Simulation summary

We ran rev-vdW-DF2 on a free-standing 2D crystal of monoclinic ordered Sn$_{0.75}$Ge$_{0.25}$Se [Cm, No. 8] (1 layer) and found that its computed band gap E$_g$ is 0.3 eV.

When the (111) Ge surface (16.6 Å film, hydrogen-capped) is calculated with HSE03, the computed band gap E$_g$ is 0.7 eV.

When orthorhombic Bi$_2$S$_2$BrCl [Pmn2$_1$, No. 31] is calculated with GW (G0W0 from PBE), the computed band gap E$_g$ is 2.6 eV.

When 2H-SiC [P63mc] is calculated with PBEsol+D3, the computed band gap E$_g$ is 2.1 eV. Experimentally, SiC (P63mc) has a band gap of 3.2 eV (2H).

When InAlO3 [Cm] is calculated with HSE06@PBE, the computed band gap E$_g$ is 3.5 eV.

We ran HSE06@PBE on a free-standing 2D crystal of hexagonal GaS (4 layers) and found that its computed band gap E$_g$ is 2.5 eV. As measured, GaS (hexagonal layered, P63/mmc) has an optical gap of 3.02 eV (few layers, film, 2 layers, UV-visible absorption spectroscopy).

We ran HSE03 on CdHgZn2P2Br2 [Pmm2] and found that its computed band gap E$_g$ is 2.0 eV.

When tetragonal ordered Mg$_{0.2}$Zn$_{0.8}$S [I$\bar{4}$, No. 82] is calculated with PBE0@PBE, the computed band gap E$_g$ is 4.3 eV.

We ran PBE+D3(BJ) on a free-standing 2D crystal of monoclinic ordered Mo$_{0.5}$W$_{0.5}$S$_2$ [C2/m, No. 12] (2 layers) and found that its computed band gap E$_g$ is 1.2 eV. Experimentally, Mo0.5W0.5S2 (alloy, P63/mmc) has an optical gap of 1.87 eV (1 layer, reflectance contrast at room temperature).

We ran PBEsol on the (010) orthorhombic VNbS$_4$ surface [Cmmm, No. 65] (8.3 Å film) and found that its computed band gap E$_g$ is 0.0 eV.

When a free-standing 2D crystal of MoWS$_2$Se$_2$ is calculated with revPBE, the computed band gap E$_g$ is 1.7 eV.

When the (10-10) surface of Hf2CH [R-3m] (3.8 Å film) is calculated with LDA, the computed band gap E$_g$ is 0.0 eV.